Computed values

r²SCAN predicts that Co<sub>2</sub>RhNi<sub>2</sub>Al<sub>5</sub> (Amm2) (-0.5% biaxial strain in the (010) plane) has a density of states within about 0.2 eV of the Fermi level of 0.487 states/eV per atom, an energy relative to the unstrained cell of 0.770 meV/atom and a mean in-plane stress, positive in tension of -2.084 GPa.
HISS+SOC predicts that Zr3Au2 (I4/mmm) has a density of states within about 0.2 eV of the Fermi level of 0.817 states/eV per atom.
LDA gives AgTlO<sub>2</sub> (R-3m) (+1.2% biaxial strain in the (11-20) plane) a density of states within about 0.2 eV of the Fermi level of 0.244 states/eV per atom, a mean Fermi velocity of 2.343 10⁵ m/s, an energy relative to the unstrained cell of 2.662 meV/atom and a mean in-plane stress, positive in tension of 2.244 GPa.
TASK gives PtGe (P63/mmc) a density of states within about 0.2 eV of the Fermi level of 0.374 states/eV per atom.
LDA gives Au8Ag (I4/mmm) (+1% uniaxial strain along [110]) (remark: doubtful) a density of states within about 0.2 eV of the Fermi level of 0.249 states/eV per atom.
GGA-PBEsol predicts that CoZrF<sub>6</sub> (I4/m) has a density of states within about 0.2 eV of the Fermi level of 0.933 states/eV per atom, a spin polarisation near the Fermi level of -100 % and a largest spin moment on one atom of 2.698 μB.
GGA-PBEsol predicts that BaPbNCl (Pmm2) (at 3 GPa) has a density of states within about 0.2 eV of the Fermi level of 0.239 states/eV per atom and a mean Fermi velocity of 4.512 10⁵ m/s.
r²SCAN gives Mo<sub>4</sub>GaPbC<sub>2</sub> (P-6m2) a density of states within about 0.2 eV of the Fermi level of 0.582 states/eV per atom.
GGA-PBEsol predicts that Ba2AsVN4 (P4mm) (on the lattice of Ba2PVN4) has a density of states within about 0.2 eV of the Fermi level of 0.202 states/eV per atom.
MS-B86bl predicts that CoPd<sub>2</sub> (Immm) (+2.25% biaxial strain in the (001) plane, other dimensions held) has a density of states within about 0.2 eV of the Fermi level of 0.573 states/eV per atom, a mean Fermi velocity of 5.119 10⁵ m/s, a spin polarisation near the Fermi level of -48.31 % and a largest spin moment on one atom of 2.214 μB.
SCAN+rVV10 predicts that WSbBi (I4/mmm) has a density of states within about 0.2 eV of the Fermi level of 0.427 states/eV per atom.
r2SCAN+SOC gives NiTe (I4/m) a density of states within about 0.2 eV of the Fermi level of 0.646 states/eV per atom.
HSE06 gives A15 V3Au (Pm-3n) (+0.75% biaxial strain in the (111) plane) a density of states within about 0.2 eV of the Fermi level of 0.598 states/eV per atom.
r²SCAN gives HfVSi (P-62m) a density of states within about 0.2 eV of the Fermi level of 0.923 states/eV per atom, a spin polarisation near the Fermi level of 35.76 % and a largest spin moment on one atom of 1.235 μB.
r²SCAN predicts that BaLaFe<sub>2</sub>O<sub>5</sub> (P4/mmm) (spins ferromagnetic) has a density of states within about 0.2 eV of the Fermi level of 0.286 states/eV per atom, a spin polarisation near the Fermi level of -68.75 % and a largest spin moment on one atom of 3.691 μB.
mBEEF predicts that Mn<sub>3</sub>Ge (Pm-3m) (+1.5% shear strain between [001] and [110]) has a density of states within about 0.2 eV of the Fermi level of 0.856 states/eV per atom, a mean Fermi velocity of 1.568 10⁵ m/s, a spin polarisation near the Fermi level of -77.69 % and a largest spin moment on one atom of 2.381 μB. Experimentally, Mn3Ge (P63/mmc) has an ordered moment of 2.5 μB (for Mn, roughly, at 100 K, by neutron diffraction, on a powder).
PBEsol+SOC predicts that Mn<sub>3</sub>Ga (P6<sub>3</sub>/mmc) has a density of states within about 0.2 eV of the Fermi level of 1.504 states/eV per atom, a largest spin moment on one atom of 1.038 μB and a largest orbital moment on one atom, in size of 0.001 μB. Experiment gives Mn3Ga (I4/mmm) an ordered moment of 2 μB (powder, for Mn, neutron diffraction).
LDA gives NiAs-type PtSn (+2.4% shear strain between [11-20] and [1-100]) a density of states within about 0.2 eV of the Fermi level of 0.365 states/eV per atom, a mean Fermi velocity of 9.726 10⁵ m/s, an energy relative to the unstrained cell of 0.496 meV/atom and a shear stress of 0.418 GPa.
WC gives IrCu<sub>4</sub>Ag (P3m1) (remark: doubtful: the average over energy may be far from the value at the Fermi level itself, and can even change the other way) a density of states within about 0.2 eV of the Fermi level of 0.536 states/eV per atom.
SOGGA predicts that PtNi<sub>6</sub>Au (P4/mmm) has a density of states within about 0.2 eV of the Fermi level of 1.592 states/eV per atom, a spin polarisation near the Fermi level of -72.80 % and a largest spin moment on one atom of 0.631 μB.
MN12-SX predicts that MnAl (Pm-3m) (+2.4% biaxial strain in the (001) plane) has a density of states within about 0.2 eV of the Fermi level of 0.322 states/eV per atom, a spin polarisation near the Fermi level of -34.14 % and a largest spin moment on one atom of 3.428 μB. When unstrained MnAl (τ, P4/mmm) is measured, the ordered moment is 1.94 μB (for Mn).
TASK gives NbW<sub>2</sub>Al<sub>5</sub> (P4/mmm) a density of states within about 0.2 eV of the Fermi level of 0.592 states/eV per atom.
LDA gives Fe<sub>3</sub>GeO<sub>4</sub> (I-42m) (remark: not the ground state) a density of states within about 0.2 eV of the Fermi level of 0.650 states/eV per atom, a spin polarisation near the Fermi level of -99.99 % and a largest spin moment on one atom of 3.689 μB.
PBEsol+SOC predicts that GdMnTiSn<sub>2</sub> (I-4m2) (remark: not the ground state; doubtful) has a density of states within about 0.2 eV of the Fermi level of 0.730 states/eV per atom, a largest spin moment on one atom of 6.697 μB and a largest orbital moment on one atom, in size of 0.084 μB.
r²SCAN gives TiIr<sub>3</sub>SiGe (P-6m2) a density of states within about 0.2 eV of the Fermi level of 0.809 states/eV per atom.
HSE06 gives hexagonal PdTe a density of states within about 0.2 eV of the Fermi level of 0.389 states/eV per atom and a mean Fermi velocity of 7.380 10⁵ m/s.
LDA gives CrIrTe (Cmcm) a density of states within about 0.2 eV of the Fermi level of 0.412 states/eV per atom.
WC gives Ta<sub>2</sub>Au<sub>2</sub>C (R-3m) a density of states within about 0.2 eV of the Fermi level of 0.484 states/eV per atom.
r²SCAN predicts that MgLa<sub>2</sub>TaO<sub>6</sub> (R-3) (remark: doubtful: a missing or small moment may come from starting with too little spin, or none) has a density of states within about 0.2 eV of the Fermi level of 0.411 states/eV per atom.
GGA-PBEsol predicts that Hf<sub>4</sub>FeCuP<sub>2</sub> (Pm) (+1% uniaxial strain along [001]) has a density of states within about 0.2 eV of the Fermi level of 0.630 states/eV per atom, an energy relative to the unstrained cell of 0.712 meV/atom and a uniaxial stress, positive in tension of 1.801 GPa.
r²SCAN predicts that Sc<sub>3</sub>C<sub>2</sub> (R-3m) (at 15 GPa) has a density of states within about 0.2 eV of the Fermi level of 0.421 states/eV per atom.
LDA (VWN) gives 1T-VSeS a density of states within about 0.2 eV of the Fermi level of 0.836 states/eV per atom and a mean Fermi velocity of 2.711 10⁵ m/s.